Simulation summary

crystal & symmetry & case & measured & theory & remark & result \\
\hline
ordered HgS0.5Te0.5 & #160 & - & - & AM05 & - & density of states within about 0.2 eV of the Fermi level 0.044 states/eV per atom \\
PbLaO2F & P21/m & - & - & HSE06 & without LO-TO splitting & top optical phonon 487 cm⁻¹ \\
Sr3PCl3 & #221 & - & - & PBEsol & - & energy of formation -2.1 eV per atom \\
CuPt7 & #225 & - & - & rev-vdW-DF2 & - & energy of formation -0.1 eV per atom \\
ScAsSSe3 & #1 & - & - & evGW0@r²SCAN & - & calculated band gap 1.6 eV \\
B19 IrMo & - & under biaxial strain of -2% in the (001) plane & - & vdW-DF2 & without LO-TO splitting & top optical phonon 201 cm⁻¹ \\
Pt2TiS3Se3 & #8 & - & - & PET-OMAD-S+D3(BJ) (machine-learned potential) & - & lowest optical phonon at the zone centre (negative if imaginary) 74.23 cm⁻¹ \\
ScZr2Si & I-4m2 & on the lattice of ScZr2Al & - & r2SCAN & - & calculated band gap 0.0 eV \\
Cu3Au-type Pt3V & - & - & volume = 14.49 Å³/atom (diffraction) & LDA & - & volume 14 Å³ per atom \\
NiIr2Co2 & #8 & - & - & PBEsol & - & volume 12 Å³ per atom \\
Bi3Sn4In4Sb & #215 & - & - & HSE06 & - & calculated band gap 0.0 eV \\
ZnSiPSb & #9 & under biaxial strain of +1.5% in the (001) plane & - & PBEsol+D3(BJ) & - & energy relative to the unstrained cell 3.250 meV/atom; mean in-plane stress, positive in tension 1.540 GPa \\
AlGa4ScAs6 & #156 & - & - & r²SCAN+rVV10+SOC & doubtful & mean electron mass 0.98 electron masses \\
PtPd3Nb2Ti6 & #107 & - & - & GAM & - & energy of formation -0.3 eV per atom \\
BC8 Si & - & under an applied pressure of 4.5 GPa & Si (Ia-3) at ambient pressure: thermal conductivity = 20 W/(m K) (polycrystal, 300 K, measured total) & PBEsol & metallic, and in good metals electrons carry most of the heat; the lattice part leaves out scattering by electrons, so may be too high & lowest optical phonon at the zone centre (negative if imaginary) 138.8 cm⁻¹; mean lattice thermal conductivity at 300 K 8.719 W/(m K); mean lattice thermal conductivity at 300 K with a single isotope of each element 8.789 W/(m K) \\
InHf3N & #221 & - & - & vdW-DF-cx & without LO-TO splitting & top optical phonon 484 cm⁻¹ \\
Cu2ZnSiS4 & Pmn21 & +1.5% biaxial strain in the (001) plane & Cu2ZnSiS4 (Pmn21): a = 7.437, b = 6.4, c = 6.139 Å (single crystal, 296 K, single-crystal X-ray diffraction, on the paper's own axes); unstrained Cu2ZnSiS4 (orthorhombic wurtz-stannite, Pmn21): density = 3.97 g/cm³ (calculated from X-ray cell) & r2SCAN & - & lattice constant a 7.422 Å; lattice constant b 6.506 Å; lattice constant c 6.065 Å; density 3.955 g/cm³; mean distance to the nearest neighbour 2.210 Å; shortest distance from Cu to its first shell of neighbours 2.285 Å \\
Al2Cs2P2S & #12 & - & - & PET-OMAD-S (machine-learned potential) & - & volume 27 Å³ per atom \\
AlAuTi & #216 & - & - & RPA@r²SCAN & - & energy of formation -0.4 eV per atom \\
InB3N4 & #215 & - & - & GFN1-xTB (tight binding) & without LO-TO splitting & top optical phonon 892 cm⁻¹ \\
Al4Pt3Co & #146 & under an applied pressure of 3 GPa & - & LDA & - & calculated band gap 0.0 eV \\
HfVS4 & #187 & same cell size and shape as WHfS4 & - & rVV10 & - & net moment 0.2 μB per atom \\
Te & #152 & +1% uniaxial deformation along [0001], cell otherwise fixed & unstrained Te (hexagonal, P3121): band gap = 0.34 eV & GW (G0W0@r²SCAN) & - & calculated band gap 1.0 eV \\
LiCd2GaO4 & I-42m & - & - & r2SCAN & without LO-TO splitting & top optical phonon 634 cm⁻¹ \\